Computed values

We ran DFT-HSE06 on Zr8NbV15O56 in R3 and found that its computed band-gap energy is 4.06 eV.
When Ag2HgSiO4 in Pmn21 is calculated with DFT-HSE06, the computed band-gap energy is 1.32 eV.
When Rb2(N3)Br in P4/mbm is calculated with DFT-HSE06, the computed band-gap energy is 5.22 eV.
We ran DFT-r2SCAN on TmBi2O4Br in P4/mmm (remark: 4f levels left out) and found that its computed band-gap energy is 1.88 eV.
When Li2Ti2Sb2O in I4/mmm is calculated with r²SCAN+rVV10, the computed band-gap energy is 0.00 eV.
In the lab, Bi4Si3O12 (I-43d) shows an optical gap of 4.35 eV (single crystal, transmission cut-off wavelength). When eulytite (Bi4Si3O12) is calculated with DFT-r2SCAN, the computed band-gap energy is 4.57 eV.
We ran DFT-r2SCAN on ZnAlPS in R3m and found that its computed band-gap energy is 2.56 eV.
When Cu8Mg4Ge4AsTe15 in Cm is calculated with HSEsol, the computed band-gap energy is 0.00 eV.
When PdAu2Ga3 in P21/m is calculated with DFT-r2SCAN, the computed band-gap energy is 0.00 eV.
When BaNb4O11 in P6322 is calculated with DD-r²SCANH with spin-orbit coupling, the computed band-gap energy is 4.49 eV.
When Sc5Au4Tl in R-3m is calculated with DFT-r2SCAN, the computed band-gap energy is 0.00 eV.
In the lab, Mg2GeO4 (spinel, Fd-3m) shows an optical gap of 5.1 eV (film, spectroscopic ellipsometry). When spinel Mg2GeO4 is calculated with DD-RSH-CAM with spin-orbit coupling, the computed band-gap energy is 7.20 eV.
When ordered InSb0.75P0.25 in Pmm2 is calculated with HSE06+D3, the computed band-gap energy is 0.46 eV.
We ran DFT-HSE06 on Na2HgSiTe4 in C2 and found that its computed band-gap energy is 1.99 eV.
As measured, MgO2 (Pa-3) has an optical gap of 4.41 eV (nanostructure, UV-Vis absorption). We ran DFT-HSE06 on MgO2 in Pa-3 and found that its computed band-gap energy is 6.35 eV.
In the lab, AgAlSe2 (I-42d) shows a band gap of 2.55 eV (chalcopyrite). We ran DD-RSH-CAM with spin-orbit coupling on chalcopyrite AgAlSe2 in I-42d and found that its computed band-gap energy is 2.88 eV.
When CaMg15Nb32O96 in C2 is calculated with DFT-HSE06, the computed band-gap energy is 5.22 eV.
When InAl31C16Se8S8 in P1 is calculated with r²SCANh, the computed band-gap energy is 2.40 eV.
When orthorhombic CaHfO3 in Pnma is calculated with DD-r²SCANH with spin-orbit coupling, the computed band-gap energy is 7.19 eV.
When LiInSe2 (orthorhombic, Pna21) is measured, the band gap is 2.86 eV (direct). When chalcopyrite LiInSe2 is calculated with DD-RSH-CAM with spin-orbit coupling, the computed band-gap energy is 3.12 eV.
We ran DFT-HSE06 on PbFCl-type BaClF and found that its computed band-gap energy is 6.81 eV.
We ran vdW-DF-cx on ZrMoO4 in C2/m and found that its computed band-gap energy is 0.00 eV.
Experimentally, CdGa2S4 (I-4) has a band gap of 3.44 eV (defect chalcopyrite, 298 K). We ran DFT-HSE06 on cadmium thiogallate (CdGa2S4) and found that its computed band-gap energy is 3.27 eV.
We ran DD-RSH-CAM with spin-orbit coupling on Cd2TeO5 in C2/c and found that its computed band-gap energy is 3.52 eV.
Experiment gives BaSnO3 (Pm-3m) a band gap of 3.17 eV (cubic perovskite, single crystal, 5 K, optical absorption). When cubic BaSnO3 in Pm-3m is calculated with DFT-HSE06, the computed band-gap energy is 2.61 eV.
In experiments on PbTe (Fm-3m), the band gap is 0.32 eV (rock salt, 300 K). When rocksalt PbTe in Fm-3m is calculated with DFT-r2SCAN, the computed band-gap energy is 1.09 eV.
When Mg6SeS5 in C2/m is calculated with G0W0 with spin-orbit coupling, the computed band-gap energy is 4.41 eV.
When quartz-type BPO4 is calculated with DFT-HSE06, the computed band-gap energy is 9.43 eV.
When La8Sc7SbO24 in P-1 is calculated with DD-r²SCANH with spin-orbit coupling, the computed band-gap energy is 3.73 eV.
Measurements on AgGaO2 (R-3m) find an optical gap of 2.4 eV (powder, optical onset). When 3R-AgGaO2 is calculated with DFT-HSE06, the computed band-gap energy is 2.05 eV.
We ran r²SCAN+U on BaCu2O2 in I41/amd and found that its computed band-gap energy is 2.19 eV.
When Ba8Mn8O21 in Pm is calculated with DFT-r2SCAN, the computed band-gap energy is 1.41 eV.